Experiment gives Mg(OH)2 (P-3m1) a formation enthalpy of -924.66 kJ/mol (298 K). Experiment gives Mg(OH)2 (P-3m1) a volume of 8.15 Å³/atom (diffraction). With RPBE, we obtain for Mg(OH)2 in Fdd2 (compare: structure) a volume calculated with the RPBE functional of 8.29 Å3/atom and a ΔEf (RPBE) of -1.535 eV per atom.
Calculations on Na4PdSe2S in Immm with hybrid DFT (HSE06) yield a calculated Eg of 1.02 eV.
Calculations on Cr(NH2)2 in C2/c with r²SCAN+rVV10 yield a largest atom-resolved magnetic moment of 2.94 μ_B, a spontaneous magnetization of 0.00 T and an energy change from FM to the most stable non-FM ordering of -155 meV per magnetic atom.
With DFT (r2SCAN), we obtain for YbPtF6 in R-3 a volume per atom of 15.1 Å3/atom.
Calculations on BaPbF4 in P4/mmm with DFT (r2SCAN) yield an E_f of -3.36 eV per atom.
When Zr5Al3 (I4/mcm) is measured, the formation enthalpy is -384 kJ/mol (Knudsen effusion). With DFT-PBE, we obtain for Zr5Al3 in I4/mcm an E_f of -0.38 eV per atom.
Calculations on CsYHgTe3 in Cmcm with hybrid DFT (HSE06) yield a calculated Eg of 1.74 eV.
Calculations on cadmium pyrovanadate in C2/m with r²SCAN+U yield a shear modulus of 30 GPa and an elastic modulus of 81 GPa.
With r²SCAN+U, we obtain for Tl2CuMnCl6 in Cmcm a largest atom-resolved magnetic moment of 4.33 μ_B, a spontaneous magnetization of 0.20 T, a magnitude of the spin polarisation P at the Fermi energy of 100 % and an energy change from FM to the most stable non-FM ordering of 25 meV per magnetic atom.
With hybrid DFT (HSE06), we obtain for sodium magnesium fluoride in P213 a calculated Eg of 8.74 eV.
With DFT (r2SCAN), we obtain for Ba2TmPaO6 in Fm-3m an E_f of -3.67 eV per atom.
Calculations on BaNdMn2O6 in P4/mmm with DFT-PBE yield an E_f of -2.40 eV per atom.
With DFT (r2SCAN), we obtain for Y2MnS4 in Fd-3m a shear modulus of 27 GPa and an elastic modulus of 71 GPa.
When HgS (β, cubic, F-43m) is measured, the electronic permittivity is 11.3. Calculations on mercuric sulfide in Pnma with DFT (r2SCAN) yield an optical permittivity ε_opt of 7.05.
With DFT (r2SCAN), we obtain for BaCaB4O8 in C2 an E_f of -2.88 eV per atom.
Calculations on CsPdBr3 in Pm-3m with DFT (r2SCAN) yield a volume per atom of 29.3 Å3/atom.